{"formula": "Cu2 Ge1 Te4 Zn1", "sg": "Fmm2", "xc": "r2SCAN", "density [g/cm³]": 5.915, "mean distance to the nearest neighbour [Å]": 2.580, "experiment": "Cu2 Ge1 Te4 Zn1 (stannite, I-42m): density 6.067 g/cm³ (300 K, X-ray)"}
{"formula": "HfNiC2", "sg": "P4/nmm", "xc": "PBEsol", "density of states within about 0.2 eV of the Fermi level [states/eV per atom]": 0.272, "shear modulus (Hill average) [GPa]": 126.5, "Young's modulus (Hill average) [GPa]": 325.6, "elastic constant C11 [GPa]": 401.0, "elastic constant C12 [GPa]": 196.2, "elastic constant C13 [GPa]": 135.5}
{"formula": "AuRhS2 (gold rhodium sulfide)", "sg": "P63/mmc", "xc": "HSE06", "calculated smallest direct gap [eV]": 2.103}
{"formula": "LiScNiSi (lithium scandium nickel silicide)", "sg": "F-43m", "xc": "PBEsol", "bulk modulus [GPa]": 120}
{"formula": "KMn2S2", "sg": "I4/mmm", "xc": "PBEsol", "energy of formation [eV/atom]": -0.77}
{"formula": "Co-Ru-Ni compound CoRuNi2", "sg": "Pmm2", "case": "P4mm site ordering", "xc": "PBEsol+DMFT", "calculated band gap [eV]": 0.00}
{"formula": "CaLiAs (calcium lithium arsenide)", "sg": "P-6m2", "xc": "PBEsol", "density [g/cm³]": 3.224, "mean distance to the nearest neighbour [Å]": 2.688, "lattice constant a [Å]": 4.237, "lattice constant c [Å]": 4.039, "mean distance from the Li site to its 3 nearest neighbours [Å]": 2.446}
{"formula": "carbon dioxide (CO2)", "sg": "Pbcn", "case": "under 6 GPa", "xc": "HSE06+D3", "longest distance from O to its first shell of neighbours [Å]": 1.159, "change in volume [%]": -27.97}
{"formula": "PbMgLa2O5 (lead magnesium lanthanum oxide)", "sg": "Immm", "case": "constrained to the BaMgLa2O5 lattice", "xc": "HSE06", "calculated band gap [eV]": 2.83}
{"formula": "CaAl2ZrO6 (calcium aluminum zirconium oxide)", "sg": "P4/mmm", "xc": "MACE-MPA-0 (machine-learned potential)", "bulk modulus [GPa]": 189}
{"formula": "Fe-Co-Zn compound FeCo3Zn4", "sg": "P4/mmm", "case": "(001) in-plane biaxial strain of -1.5%", "xc": "SevenNet-0 (machine-learned potential)", "volume [Å³/atom]": 12.1}
{"formula": "Sc2SSe2", "sg": "C2/m", "xc": "GW (G0W0@r2SCAN)", "calculated smallest direct gap [eV]": 2.749}
{"formula": "Nb-W-Co compound Nb5W4Co", "sg": "P4/mmm", "case": "(100) in-plane biaxial strain of +3%", "xc": "r2SCAN", "remark": "not the ground state; doubtful", "volume [Å³/atom]": 16.9}
{"formula": "NaInHfF6", "sg": "P312", "case": "+1% biaxial strain in the (10-10) plane", "xc": "r2SCAN", "remark": "doubtful", "hole mass (harmonic mean over directions) [m_e]": 1.866}
{"formula": "C6H6N2O4S", "sg": "Cc", "case": "under 4.5 GPa", "xc": "M06-HF", "calculated band gap [eV]": 8.96}
{"formula": "Al1 I1 S1", "sg": "P21/m", "xc": "LDA", "shear modulus (Hill average) [GPa]": 11.03, "Young's modulus (Hill average) [GPa]": 27.36, "Poisson's ratio (Hill average)": 0.240}
{"formula": "Sc3Ag3VTe8 (scandium silver vanadium telluride)", "sg": "R-3m", "case": "under 6 GPa", "xc": "PBEsol+DMFT", "largest lasting moment of a d shell in the paramagnet [μB]": 2.349, "largest instantaneous moment of a d shell [μB]": 2.729}
{"formula": "Co-Pt compound Co3Pt2", "sg": "P-3m1", "case": "(0001) in-plane biaxial strain of -1.5%", "xc": "AM05", "calculated band gap [eV]": 0.00}
{"formula": "MgCd2HgS4 (magnesium cadmium mercury sulfide)", "sg": "I-42m", "case": "-0.8% uniaxial deformation along [100]", "xc": "vdW-DF3-opt2", "calculated band gap [eV]": 1.06}
{"formula": "Ba-Cd-Cu-Zn compound Ba8Cd3Cu3Zn2", "sg": "P1", "xc": "r2SCAN", "energy of formation [eV/atom]": -0.13}
{"formula": "V2MoCrN4 (vanadium molybdenum chromium nitride)", "sg": "P-6m2", "xc": "HSE06", "energy of formation [eV/atom]": -0.64}
{"formula": "β-magnesium pyrovanadate", "case": "+1% uniaxial deformation along [010]", "xc": "PBEsol", "volume [Å³/atom]": 12.1, "experiment": "unstrained Mg2V2O7 (P-1): volume 12.13 Å³/atom (diffraction)"}
{"formula": "H3 Li1 O2", "sg": "C2/m", "case": "(001) in-plane biaxial strain of -1.5%", "xc": "HSE06+D3", "calculated smallest direct gap [eV]": 7.100, "hole mass (harmonic mean over directions) [m_e]": 3.113, "energy relative to the unstrained cell [meV/atom]": 0.844, "mean in-plane stress, positive in tension [GPa]": -0.935}
{"formula": "Mn-Pd-Al compound MnPd2Al4", "sg": "R-3m", "case": "constrained to the MnNi2Al4 lattice", "xc": "PBEsol", "mean distance to the nearest neighbour [Å]": 2.435, "mean distance from the Pd site to its 11 nearest neighbours [Å]": 2.562}